Simulation summary

[hybrid DFT (HSE06)] ordered HfS0.5Se1.5 [P3m1]: theoretical smallest direct gap = 1.988 eV [measured: HfS0.5Se1.5 (alloy, P-3m1): band gap = 1.35 eV (300 K, optical absorption edge)]
[PBE0@PBE] ordered Hf0.25Zr0.75Se2 [P-4m2], under an applied pressure of 2 GPa (remark: doubtful: the step to a band edge, which was taken from another method's bands, may not hold here): theoretical smallest direct gap = 1.870 eV
[DFT-LDA] α-HfNBr, under an applied pressure of 2 GPa: theoretical smallest direct gap = 2.074 eV
[PBE0@PBE] O5 Sn1 W1 [Pm], (010) in-plane biaxial strain of +0.75%: theoretical smallest direct gap = 3.636 eV
[hybrid DFT (HSE06)] Cl1 F2 La2 Sb1 [P4mm]: theoretical smallest direct gap = 0.690 eV
[DFT (PBEsol)] Cd2 Hg1 Mg2 S5 [R3m]: theoretical smallest direct gap = 0.832 eV
[BLYP] O6 Pb2 Ti1 Zr1 [Pmm2] (remark: doubtful: it relaxed to a cell whose proportions differ from the given one's by over 8%): theoretical smallest direct gap = 2.547 eV
[HSE06@PBE] In3SbS3 [R3c]: theoretical smallest direct gap = 1.552 eV
[hybrid DFT (HSE06)] vacancy-ordered double perovskite K2TiCl6 [Fm-3m]: theoretical smallest direct gap = 3.494 eV
[PBEsol0] Al3 As1 P1 Sb1 [Imm2], fixed Ga3PAsSb cell: theoretical smallest direct gap = 2.550 eV
[hybrid DFT (HSE06)] Al1 As4 Ga2 In1 [Cm]: theoretical smallest direct gap = 1.539 eV
[hybrid DFT (HSE06)] γ-AgI, starting from the I-4m2 structure: theoretical smallest direct gap = 2.050 eV [measured: band gap = 2.8 eV (zincblende)]
[RPBE] cubic perovskite CsCdF3 [Pm-3m]: theoretical smallest direct gap = 4.717 eV
[HSE06@PBE] Be1 Mg3 O4 [P3m1]: theoretical smallest direct gap = 5.677 eV
[HSE06@PBE] Cs1 La1 Te2 [R-3m]: theoretical smallest direct gap = 2.699 eV
[PBE0@PBE] Hf1 S2 [Fd-3m], (111) in-plane biaxial strain of +1%: theoretical smallest direct gap = 2.233 eV